1. PoO2 (space group Fm-3m): r2SCAN+rVV10 net spin moment 0.00 Bohr magnetons per atom
2. wurtzite MgS (space group P63mc): an independent-particle absorption spectrum (r2SCAN+rVV10, shifted to G0W0's gap) V-number 33.9, threshold energy hν for an absorption coefficient of 1 per micron 5.66 eV, static birefringence Δn (IPA) 0.013, difference in optical absorption threshold between polarizations 0.12 eV, index of refraction n(λ → ∞) at the independent-particle level 1.89, ε∞ (IPA) 3.56 [measured: MgS (B1, Fm-3m): refractive index = 2.271 (at 589 nm); MgS (rock salt, Fm-3m): electronic permittivity = 5.1]
3. LaNi2Ge2 (space group I4/mmm, no. 139): r²SCAN V/N 17.3 Å^3/atom
4. ordered Mg0.25Zn0.75Se (space group I-42m, no. 121): r²SCAN EPC constant λ at a p-type doping level of 0.1 holes/atom (r2SCAN) 0.29, logarithmic average frequency of the Eliashberg function α²F(ω) from r2SCAN with 0.1 doped holes per atom 10.8 meV, r2SCAN superconducting transition temperature from anisotropic theory with 0.1 holes per atom 0.0 K, r2SCAN-calculated critical temperature for superconductivity at a hole doping level of 0.1 per atom 0.0 K
5. HfZnGa (space group P-6m2, no. 187): PBEsol ρ_calc 10.65 g cm⁻³, decomposition energy (negative if stable) 20 meV per atom, density of states at the Fermi level 0.35 per eV per atom
6. 1T-SiTe2: r2SCAN, intrinsic part, bands filled at 300 K SHC for spin along the spin-current direction (r2SCAN) 64 ħ/e S/cm, intrinsic spin Hall conductivity calculated with r²SCAN 123 ħ/e S/cm
7. Rb2Mn3Te4 (space group Ibam), compare: mixture: PBEsol V0 (PBEsol) 30.54 Å^3/atom, formation energy calculated with the PBEsol functional -0.454 eV/atom, maximum atomic moment m_max at the PBEsol level 3.88 μ_B
8. Y2Sc2Tl2O (space group I4/mmm): r²SCAN V/N 22.2 Å^3/atom
9. karelianite (V2O3): r2SCAN+U (remark: without LO-TO splitting) ω_max(Γ) 649 cm-1
10. ScTi4N5 (space group Immm, no. 71): linear response in PBEsol electron-phonon mass enhancement parameter λ 0.59
11. Ba4ZrO6 (space group R-3c, no. 167), temperature: 300: Boltzmann equation in PET-MAD, on a structure that the potential relaxed and DFT didn't proportion of lattice thermal conductivity due to interband phonon tunnelling at 300 K (Boltzmann transport, machine-learned interatomic potential) 29.71 %, relative contribution of four-phonon processes to the scattering of heat-carrying modes at 300 K, from the Boltzmann transport equation with a machine-learned potential 13.9 %, Λ50 at 300 K (phonon BTE, MLIP) 3.5 nm, κL along a at 300 K (MLIP, BTE) 1.23 W/(m·K), b-axis lattice thermal conductivity at 300 K (machine-learned interatomic potential, phonon BTE) 1.23 W/(m·K), c-axis phonon thermal conductivity κph at T = 300 K (Boltzmann transport equation, MLFF) 1.89 W/(m·K)
12. Sc2SnO5 (space group Amm2, no. 38): DD-r2SCANH with spin-orbit coupling excess of the smallest direct bandgap over the fundamental bandgap at the DD-r2SCANH level 0.02 eV
13. WO2F (space group C2/c, no. 15): r2SCAN+U V/N 14.8 Å^3/atom
14. filled skutterudite SrFe4Sb12: r²SCAN bulk modulus 63 GPa [measured: bulk modulus = 91 GPa (filled skutterudite, 300 K, high-pressure synchrotron powder XRD)]
15. spinel MgAl2S4: HSE06 calculated VBM–CBM gap 3.50 eV [measured: MgAl2S4 (Pnma): band gap = 4.33 eV (single crystal, 13 K, optical absorption)]
16. Ba2Bi3 (space group Immm, no. 71): r²SCAN ΔEf -0.94 eV/atom